Calculated properties

| Compound | Symmetry | Case | expt. | Method | Remark | Result |
|---|---|---|---|---|---|---|
| VH4O2Cl2 | C2/m, #12 | - | - | DFT-HSE06 | not the ground state | largest atomic spin magnetic moment 2.222 μ_B |
| Sc4Pt2Ag | R-3m | - | - | DFT-PBEsol | - | elastic stiffness constant C33 161.0 GPa; elastic stiffness constant C44 37.95 GPa; Poisson's ratio (Voigt–Reuss–Hill average) 0.378; longitudinal wave velocity of the polycrystalline aggregate 4.270 km/s; shear sound speed (polycrystalline) 1.893 km/s; Debye temperature from elastic constants 236.1 K |
| Y4SeS2 | R-3m | (10-11) surface, 16.6 Å film | - | DFT-PBEsol | - | electronic density of states near the Fermi level (within about 0.2 eV) 0.636 states/eV per atom |
| Ba2BiTaO6 | R-3 | Pd substituting for Ta, 1 in 4 | Ba2BiTaO6 (R-3): band gap 3.2 eV (film, 40 nm, optical absorption) | r2SCAN-L | doubtful | calculated largest energy gap near the Fermi level 0.420 eV |
| hafnium niobium platinum germanide (HfNb3Pt4Ge4) | Pm, #6 | - | - | DFT-r2SCAN | - | ΔHf -0.69 eV atom⁻¹ |
| Cu-Zn compound Cu4Zn3 | I4/mmm, #139 | substitutional Ga on the Zn site (next to 6 Cu and 8 Zn), on 1 of 15 sublattice sites | - | DFT-r2SCAN | - | ΔE_sub 0.11 eV |
| La2Ir4AsP3 | P-4m2, #115 | substitutional Si on the As site, on 1 of 4 sublattice sites | - | r2SCAN+SOC | doubtful: it includes the strain energy of another functional's geometry | ΔE_sub -0.64 eV |
| cesium zinc arsenide (CsZn4As3) | P4/mmm, #123 | neutral As monovacancy (4-fold site), 32-atom supercell | - | DFT-r2SCAN | - | calculated largest energy gap near the Fermi level 0.426 eV; calculated HOMO-LUMO gap 0.000 eV |
| palladium selenide (Pd3Se4) | R-3m, #166 | neutral Se monovacancy (site 1 of 2), 28-site supercell, μ_Pd at the Pd-rich limit | - | DFT-HSE06 | doubtful: it includes the strain energy of another functional's geometry | formation enthalpy 0.77 eV |
| PdAl2 | Fm-3m | Cd substituting for Pd, 1 in 16 | - | DFT-PBEsol | doubtful | electronic density of states near the Fermi level (within about 0.4 eV) 0.329 states/eV per atom |
| Rh-Au-In compound RhAuIn4 | - | (101)-cut slab, approx. thickness: 7 Å, orientation: {111} (parent cubic basis), substitution: Ga for outermost In | - | DFT-r2SCAN | - | work function φ 4.24 eV |
| Ta-Pt-Al compound TaPtAl | F-43m, #216 | (110)-oriented surface, d_slab = 19.1 Å | - | MS2 | doubtful: it includes the strain energy of another functional's geometry | surface formation energy 2.64 J m-2 |